First-principles data

ordered In0.8Ga0.2As0.2Sb0.8 [R3m, No. 160] by DFT-HSE06 → formation energy -0.23 eV atom⁻¹
Sr6SeSTe4 [C2/m, No. 12] by optB86b-vdW (remark: doubtful: it includes the strain energy of another functional's geometry) → formation energy -1.93 eV atom⁻¹
ordered Rb1.5K0.5S [P-4m2, No. 115] by PBEsol+D3 → formation energy -1.28 eV atom⁻¹
LuTaO4 (lutetium orthotantalate) [I41/a, No. 88] by N12 (remark: doubtful: it includes the strain energy of another functional's geometry) → formation energy -3.19 eV atom⁻¹
La2SbTe [R-3m, No. 166] by r2SCAN+SOC → formation energy -1.73 eV atom⁻¹
ordered CuGaSe0.5S1.5 [C2, No. 5] by PET-OMat-S (machine-learned potential) → formation energy -0.55 eV atom⁻¹
Ti2Ru6B [Fm-3m, No. 225] by DFT-HSE06 → formation energy -0.41 eV atom⁻¹
2H-MoTe2 [P63/mmc] by DFT-r2SCAN (remark: doubtful: it includes the strain energy of another functional's geometry) → formation energy -0.30 eV atom⁻¹; vs expt.: MoTe2 (P21/m): formation enthalpy = -84 kJ/mol (powder, 298.15 K, quoted from O'Hare and Hope)
ZrAl2Si2 [P-3m1, No. 164] by DFT-r2SCAN → formation energy -0.25 eV atom⁻¹
W2IrAg [Pmmm, No. 47] by DFT-PBEsol → formation energy 0.22 eV atom⁻¹
Ca2PdPtGe6 [Amm2, No. 38] by DFT-PBEsol → formation energy -0.58 eV atom⁻¹
Ba5Sb2OTe [P4/mmm, No. 123] by WC (remark: doubtful: it includes the strain energy of another functional's geometry) → formation energy -1.56 eV atom⁻¹
Nb2Al3 [Fdd2, No. 43] by DFT (LDA) (remark: doubtful: it includes the strain energy of another functional's geometry) → formation energy -0.31 eV atom⁻¹
K3NaN4F2 [Cm] by DFT-HSE06 → formation energy -1.03 eV atom⁻¹
Cs2KCl3 [P-3m1, No. 164] by DFT-r2SCAN → formation energy -2.22 eV atom⁻¹
HfNiRhIn [F-43m, No. 216] by DFT-r2SCAN → formation energy -0.60 eV atom⁻¹